Simulation summary

cubic perovskite O3PbSn by DFT-PBEsol => unit-cell parameter a 4.075 Å, calculated density 9.174 g/cc, average nearest-neighbour interatomic distance 2.206 Å, shortest Sn–neighbor distance in the first coordination shell 2.038 Å, distance from Sn to its farthest first-shell neighbor 2.038 Å [expt.: O3PbSn (phase not stated): density = 8.1 g/cm³]
cubic BaTiO3 (Pm-3m) by DFT (r2SCAN) => unit-cell parameter a 3.998 Å, calculated density 6.061 g/cc, average nearest-neighbour interatomic distance 2.164 Å, shortest Ba–neighbor distance in the first coordination shell 2.827 Å, distance from Ba to its farthest first-shell neighbor 2.827 Å [expt.: a = 4.018 Å (cubic perovskite, above 120 C), density = 6.02 g/cm³ (cubic)]
Fe3Mn3Sn2 (P-6m2), +0.5% isotropic strain within the (0001) plane by DFT-PBEsol => unit-cell parameter a 5.419 Å, unit-cell parameter c 4.175 Å, calculated density 8.911 g/cc, average nearest-neighbour interatomic distance 2.499 Å, shortest Mn–neighbor distance in the first coordination shell 2.433 Å, distance from Mn to its farthest first-shell neighbor 2.985 Å
AlN by DFT-PBE => unit-cell parameter a 3.132 Å, unit-cell parameter c 5.024 Å, calculated density 3.189 g/cc, average nearest-neighbour interatomic distance 1.904 Å, shortest Al–neighbor distance in the first coordination shell 1.904 Å, distance from Al to its farthest first-shell neighbor 1.916 Å [expt.: a = 3.11, c = 4.982 Å (fully relaxed), density = 3.26 g/cm³ (2H)]
NbWMo2 (Cmm2), +1.5% uniaxial strain along [100] by DFT-PBE => unit-cell parameter a 3.240 Å, b lattice parameter 4.512 Å, unit-cell parameter c 9.027 Å, calculated density 11.79 g/cc, average nearest-neighbour interatomic distance 2.741 Å, shortest Nb–neighbor distance in the first coordination shell 2.778 Å
wurtzite TeZn (P63mc) by DFT-PBEsol => unit-cell parameter a 4.281 Å, unit-cell parameter c 7.045 Å, calculated density 5.732 g/cc, average nearest-neighbour interatomic distance 2.627 Å [expt.: a = 4.27, c = 6.99 Å (diffraction); TeZn (zincblende, F-43m): density = 5.636 g/cm³]
CsO9W3 (P6/mmm), [0001] axis strained uniaxially by -1% by DFT-PBEsol => unit-cell parameter a 7.429 Å, unit-cell parameter c 3.788 Å, calculated density 7.597 g/cc, average nearest-neighbour interatomic distance 2.016 Å, shortest Cs–neighbor distance in the first coordination shell 3.320 Å, distance from Cs to its farthest first-shell neighbor 4.170 Å
In2PAs (R3m), -2.4% biaxial strain in the (0001) plane by DFT-PBE => unit-cell parameter a 4.191 Å, unit-cell parameter c 21.34 Å, calculated density 5.149 g/cc, average nearest-neighbour interatomic distance 2.584 Å, shortest In–neighbor distance in the first coordination shell 2.572 Å, distance from In to its farthest first-shell neighbor 2.667 Å